Calculated properties

- ZnSiO3 (R3c): rigid-ion Morse (force field) Voigt–Reuss–Hill shear modulus 75.00 GPa, VRH-averaged elastic modulus E 198.8 GPa, C11 406.5 GPa, C12 166.7 GPa, C13 73.42 GPa, C33 309.4 GPa
- Na2HOCl (P21/m): GGA-PBEsol V/N 15.0 Å³ per atom
- ZrPt2S2Te4 (P3m1), +0.75% isotropic strain within the (0001) plane: BEEF-vdW V/N 26.0 Å³ per atom
- MgAg2SiS4 (I-4): r²SCAN (remark: without LO-TO splitting) highest-frequency Γ mode without LO–TO splitting 497 cm-1
- Ca2BaTe3 (P-3m1): PET-OMAD-S (machine-learned potential) (remark: without LO-TO splitting) highest-frequency Γ mode without LO–TO splitting 202 cm-1
- Ta4WNb (P4/mmm): HSE calculated E_gap 0.00 eV
- Mg3PtAl3Si2 (P-62m): PET-OMat-S (machine-learned potential) Voigt–Reuss–Hill shear modulus 40.84 GPa, VRH-averaged elastic modulus E 105.2 GPa, C11 138.3 GPa, C12 54.29 GPa, C13 57.14 GPa, C33 130.4 GPa
- WGe2 (I4/mmm), uniaxial strain ε = +1.5% along [100]: BEEF-vdW lowest zone-center optical phonon frequency (negative if imaginary) 160.3 cm-1
- B4N3P (Cm), -1.5% biaxial strain in the (001) plane: vdW-DF2 calculated E_gap 1.42 eV
- PbNb2O6 (C2/m): HSE enthalpy of formation -2.44 eV per atom
- HgGa4P4S (R3m): r²SCAN (remark: doubtful) c-axis component of the lattice thermal conductivity tensor at 300 K 2.328 W/(m·K)
- Cu2HgSiSe3S (Cm): GW (G0W0@r2SCAN) calculated E_gap 0.63 eV
- LaRhSi (P4/nmm): GGA-PBEsol enthalpy of formation -0.97 eV per atom
- GeBi2Te4 (R-3m), under an applied pressure of 1.5 GPa: rev-vdW-DF2 V/N 31.3 Å³ per atom; vs observed: GeBi2Te4 (R-3m) at ambient pressure: volume 29.61 Å³/atom (diffraction)
- AcKSe2 (R-3m): GGA-PBEsol V/N 33.5 Å³ per atom
- Ca6Ni3PdRh2 (Immm): GGA-PBEsol mean density of states in a window of roughly ±0.4 eV centred on E_F 0.524 states/eV per atom, Voigt–Reuss–Hill shear modulus 18.91 GPa, VRH-averaged elastic modulus E 51.70 GPa, frequency of the highest optical mode at Γ in the computed cell 238.1 cm-1, mixing energy relative to Ca2NiPd and Ca2NiRh in the Fm-3m structure 2.843 meV per atom, Poisson's ratio (Hill) 0.367